Simulation summary

* B4As3P (I-42m): r²SCAN volume 13 Å³ per atom
* palladium vanadium fluoride (PdV2F12) (R-3): r²SCAN+U+rVV10 volume 12 Å³ per atom
* CuZn5S5Br (Pmc21): r²SCAN+rVV10 volume 20 Å³ per atom
* Sc4TeSe2 (Cmcm): r²SCAN+rVV10 volume 22 Å³ per atom
* antiperovskite La3AlN: GGA-PBEsol volume 25 Å³ per atom
* gadolinium iodide (GdI2) (P-3m1): r²SCAN+rVV10 volume 37 Å³ per atom
* Au (Pmmm): r²SCAN+rVV10 volume 18 Å³ per atom [experiment: Au (Fm-3m): volume = 16.96 Å³/atom (diffraction)]
* zirconium carbide (Zr3C) (P-3m1): r²SCAN+rVV10 volume 19 Å³ per atom